First-principles data

bct indium by GGA-PBE -> near-Fermi-level density of states (DOS, window half-width ≈ 0.4 eV) 0.478 states/eV per atom
Ti3In (Imm2, #44) by GGA-PBEsol -> volumetric mass density 6.080 g/cm^3, mean nearest-neighbour distance 2.890 Å, lattice constant a 2.933 Å, lattice constant b 9.531 Å, c 5.050 Å, avg. distance from Ti to its 12 NNs 2.924 Å
HfSSe (P3m1), Zr substituting for Hf (site 4 of 5), 1 in 15 by PBE+D3(BJ) -> substitution energy 0.01 eV
gallium phosphide (110) surface, 7.7 Å film by GGA-PBE -> electron affinity 4.08 eV [expt.: electron affinity = 3.45 eV (single crystal, (110) face, cleaved surface, approximate preliminary value, photoemission)]
titanium orthosilicate (010) surface (Cmmm, #65), 12.6 Å film by HSE03 -> computed direct band gap 2.305 eV
SiO2 (Cc), (010) surface, 4.4 Å film by HSE06@PBE -> computed direct band gap 7.315 eV [expt.: bulk SiO2 (P42/mnm): optical gap = 8.75 eV (single crystal, 290 K, optical absorption threshold)]
NiCoB2 (P21/m, #11) by r²SCAN -> atomic volume 7.8 Å3/atom
MoSi2-type Au2Al (001) surface (I4/mmm, #139), 4.4 Å film by LDA -> electron work function 5.13 eV
ordered Ga0.25Al0.75P0.25As0.75 (010) surface (Cm, #8), 10.0 Å film by PET-OMAD-S (machine-learned potential) -> surface energy γ 0.79 J/m²
ordered Ta0.5Nb0.5P (010) surface (Pc, #7), 14.1 Å film by optB88-vdW -> ionization potential (IP) 3.95 eV
RuCoSi2Sb2 (11-20) surface (R3m, #160), 4.2 Å film by GGA-PBEsol -> electron work function 4.64 eV
InAlPAs (P3m1), neutral Al-on-In antisite, 36-atom cell, from the pure elements by GGA-PBEsol -> E_form -0.71 eV
GeSb2Se2Te2 (R3m), sheet, 1 layer by rev-vdW-DF2 -> computed Eg 0.17 eV
ordered AlP0.2Sb0.6As0.2 (Cm, #8) by PET-OMat-S (machine-learned potential) -> bulk modulus 57 GPa
ordered Si0.5Ge0.5 (C2/m, #12) by HSE06@PBE -> computed direct band gap 1.402 eV
Tl3AsSe3 (R3m), (11-20) surface, 4.9 Å film by HSE06@PBE -> ionization potential (IP) 4.96 eV
Ta4InTe4Se4 (001) surface (F-43m, #216), 11.2 Å film by GGA-PBE -> mean nearest-neighbour distance 2.630 Å, film thickness measured between the outermost atomic centers 9.064 Å, closest atom–atom distance 2.474 Å
CoPtPdNi (110) surface (P4mm, #99), 5.6 Å film by PET-OMat-S (machine-learned potential) -> surface energy γ 2.00 J/m²
Ga2AlN3 (P3m1, #156), oxygen-for-nitrogen substitution (ON) (next to 4 Ga), 8.33% O by GGA-PBEsol -> computed largest gap near EF 1.825 eV, computed gap between the highest occupied and lowest unoccupied levels 0.000 eV [expt.: Ga2AlN3 (alloy, P63mc): band gap = 4.09 eV (film, photoluminescence peak)]
W3Ti2SiC6 (P-62m, #189) by LDA -> near-Fermi-level density of states (DOS, window half-width ≈ 0.4 eV) 0.373 states/eV per atom
ordered Sc0.6Al0.4N (110) surface (I4/mmm, #139), 6.5 Å film by GGA-PBEsol -> mean nearest-neighbour distance 2.061 Å, film thickness measured between the outermost atomic centers 4.392 Å, closest atom–atom distance 1.948 Å
In2ScGaZn2O8 (Pm, #6) by r²SCAN -> computed Eg 2.12 eV
BiSbTe3 (C2/m), sheet, 1 layer by PBE+D3(BJ) -> enthalpy of formation -0.09 eV/atom
ordered Ge0.5Si2.5N4 (I-4, #82), neutral lithium interstitial (Li_i), 28-atom cell, from the pure elements by GGA-PBE -> E_form 3.87 eV